{"formula": "rhombohedral ordered In1.5Ga0.5O3", "sg": "R-3", "case": "R-3-ordered, unlike-pair fraction 50%", "xc": "PBE", "formation energy per atom [eV atom⁻¹]": -1.57}
{"formula": "Cd2Ge2SSeTe2", "sg": "Pmm2", "xc": "PBE", "volume per atom [Å³ per atom]": 26.7}
{"formula": "tetragonal lead aluminum zirconium oxide PbAl2ZrO6", "sg": "P4/mmm", "case": "at 16 GPa", "xc": "PBE", "theoretical smallest direct gap [eV]": 2.744}
{"formula": "trigonal ordered GaP0.5As0.5", "sg": "P3m1", "xc": "GFN1-xTB (tight binding)", "Hill-averaged shear modulus GH [GPa]": 34.14, "Hill-averaged Young's modulus [GPa]": 86.79, "second-order elastic constant C11 [GPa]": 113.1, "second-order elastic constant C12 [GPa]": 44.75, "second-order elastic constant C13 [GPa]": 29.96, "second-order elastic constant C33 [GPa]": 132.9}
{"formula": "hexagonal As1 F1 Mg1 Zn1", "sg": "P-6m2", "xc": "PBEsol", "remark": "without LO-TO splitting", "maximum zone-center phonon frequency (no LO-TO splitting) [cm⁻¹]": 321}
{"formula": "trigonal lanthanum yttrium lutetium oxide La2YLuO6", "sg": "P3m1", "case": "P3m1-ordered, unlike-pair fraction 10%", "xc": "SevenNet-0 (machine-learned potential)", "energy relative to the P3m1 ordering with 20% unlike pairs [meV per atom]": -6.978}
{"formula": "rhombohedral yttrium aluminum oxide YAlO3", "sg": "R-3c", "case": "at 2.5 GPa", "experiment": "YAlO3 (P63/mmc) at ambient pressure: volume 12.34 Å³/atom (diffraction)", "xc": "PBEsol", "volume per atom [Å³ per atom]": 9.9}
{"formula": "tetragonal scandium gallium aluminum nitride ScGa2AlN4", "sg": "P-42m", "case": "+0.5% equibiaxial strain in (001)", "xc": "PBEsol", "out-of-plane strain normal to (001) [%]": -0.641}
{"formula": "tetragonal ordered Ge0.2Sn0.8S", "sg": "I4/mmm", "xc": "PBE", "formation energy per atom [eV atom⁻¹]": -0.37}
{"formula": "tetragonal magnesium zinc cadmium oxide Mg2ZnCdO4", "sg": "P-4m2", "case": "uniaxial strain ε = -1% along [110]", "xc": "PBEsol", "me* [m_0]": 0.24}
{"formula": "hexagonal La1 Sb1 Te4", "sg": "P-6m2", "xc": "LDA", "remark": "doubtful: it includes the strain energy of another functional's geometry", "formation energy per atom [eV atom⁻¹]": -0.42}
{"formula": "hexagonal Au-Sn compound Au3Sn", "sg": "P-6m2", "xc": "LDA", "volume per atom [Å³ per atom]": 18.3}